Calculated properties

Crystal	Space group	System	Theory	Remark	Result	experiment
HgZnSeTe	P3m1	-	SevenNet-l3i5 (machine-learned potential)	-	bulk modulus B_0 38 GPa	-
ordered W0.5Mo0.5N	P3m1	+0.75% uniaxial strain along [0001]	MACE-MPA-0 (machine-learned potential)	-	elastic strain energy 0.556 meV per atom; σ_uniaxial (tensile > 0) 2.003 GPa	-
InScO3	Pm-3m	-	r²SCAN	-	D(E) averaged from about 0.2 eV below to about 0.2 eV above E_F 0.408 states/eV per atom	-
MgCdZnO3	Cm	+1% biaxial strain in the (001) plane	LDA	-	volume 13.0 A^3/atom	-
Ag3AsSe3	R3c	+0.5% biaxial strain in the (0001) plane	PBEsol	-	CBM effective mass 0.39 mₑ	-
SnWS2Se2	-	freestanding sheet	LDA	-	workfunction 5.81 eV	-
ordered Hf0.5Zr0.5N	Pmmn	-2% biaxial strain in the (001) plane	PBE	-	D(E) averaged from about 0.2 eV below to about 0.2 eV above E_F 0.245 states/eV per atom; elastic strain energy 17.91 meV per atom; avg. in-plane stress (+ = tension) -12.27 GPa	-
GeBi4Te7	P-3m1	-	LDA	-	volume 31.5 A^3/atom	-
Sc5AlN6	P-6m2	-	revPBE	-	CBM effective mass 0.46 mₑ	-
TaMnB4	R3m	+1% biaxial strain in the (0001) plane	PBEsol	-	D(E) averaged from about 0.2 eV below to about 0.2 eV above E_F 0.403 states/eV per atom; electron spin polarization in an energy window around E_F 13.82 %; maximum spin magnetic moment on a single atom 1.343 μ_B; elastic strain energy 2.653 meV per atom; avg. in-plane stress (+ = tension) 5.560 GPa	-
Au2CuInSn4	Pmn21	-	PBEsol	-	D(E) averaged from about 0.4 eV below to about 0.4 eV above E_F 0.392 states/eV per atom	-
FeInO3	R32	-	PBEsol	not the ground state	mass density 6.343 g/cm^3; mean NN distance 2.047 Å; lattice parameter a 5.315 Å; unit-cell parameter c 14.04 Å; average distance from the In site to its 6 nearest neighbors 2.184 Å	-
AlSb	F-43m	-	vdW-DF2	-	computed minimum direct energy gap 0.729 eV	smallest direct gap 2.3 eV (zincblende, 0 K, at zone centre)
ordered Sn0.25Ge0.25Si0.5O2	Pmmm	+0.75% shear strain between [100] and [001]	RPBE	-	orientationally averaged effective hole mass (harmonic average) 1.580 mₑ	-
LiInAuSn	F-43m	-	r2SCAN+SOC	-	volume 20.3 A^3/atom	-
PbSnS2	Cm	-	vdW-DF-cx	doubtful	ΔE (vs. C2/m phase) 0.02 meV per atom	-
wurtzite cadmium sulfide	-	-2.4% uniaxial strain along [11-20]	LDA	-	volume 23.8 A^3/atom	unstrained CdS (P63mc): volume 25.12 Å³/atom (diffraction)
CaTiO3	Amm2	-	PBEsol	-	average electronic part of the relative permittivity 5.751; directionally averaged long-wavelength refractive index 2.398	CaTiO3 (Pnma): electronic permittivity 5.7 (single crystal, infrared reflectivity fit), refractive index 2.35 (at 589 nm)
YScInN3	I4mm	-3% biaxial strain in the (100) plane, other dimensions held	PBE	-	elastic strain energy 32.67 meV per atom; avg. in-plane stress (+ = tension) -13.98 GPa	-
Li3In	Fm-3m	on the lattice of Li3Cd	MACE-MPA-0 (machine-learned potential)	-	Hill-averaged shear modulus G_H 15.84 GPa; VRH Young's modulus 38.82 GPa; C11 32.97 GPa; C12 18.86 GPa; C44 26.98 GPa; Poisson's ratio (Voigt–Reuss–Hill average) 0.225	-
Sn2GeSi	R3m	at 1.5 GPa	PBEsol	without LO-TO splitting	top zone-centre optical mode 373 cm-1	-
SrPbTi2O6	I4mm	-	MACE-MPA-0 (machine-learned potential)	-	min. optical phonon freq. at Γ (imag. as negative) 39.20 cm-1	-
ZnGeO2	Cm	-	rev-vdW-DF2	-	lattice parameter a 4.982 Å; b 4.652 Å; unit-cell parameter c 9.252 Å; mass density 5.290 g/cm^3; mean NN distance 1.924 Å; lattice parameter β (conventional cell) 95.42 °	-
ordered GaTe0.5Se0.5	R3m	-	r2SCAN+D3(BJ)	-	computed bandgap 0.92 eV	GaTe0.5Se0.5 (alloy, monoclinic, C2/m): band gap 1.8 eV (nanostructure, photoluminescence)
MgCu5S3Se3	P3m1	-	r²SCAN	-	formation energy from the elements -0.43 eV/atom	-
NbN (niobium nitride)	Fm-3m	-	MACE-MPA-0 (machine-learned potential)	-	bulk modulus B_0 335 GPa	bulk modulus 292 GPa (single crystal, from measured single-crystal elastic constants)
Ag2PtF6	P-3m1	-	GW (G₀W₀@PBE)	-	computed minimum direct energy gap 4.118 eV	-
ordered PbS0.75Se0.25	R-3m	-	HSE06	-	computed minimum direct energy gap 0.681 eV	-
B2NP	Pmm2	at 0.5 GPa	LDA	doubtful	orientationally averaged effective hole mass (harmonic average) 0.472 mₑ	-
Lu2CoIn3	P63/mmc	no spin	LDA	doubtful: it includes the strain energy of another functional's geometry	energy relative to the ferromagnetically initialized state -0.32 meV per Co atom	-
Ba2PbTiO6	Fm-3m	-	r2SCAN+rVV10	-	CBM effective mass 0.37 mₑ	-
Ba2TiMoO6	I4/mmm	on the lattice of Sr2TiMoO6	PBEsol	-	mean NN distance 2.122 Å; average distance from the Ba site to its 12 nearest neighbors 2.772 Å	-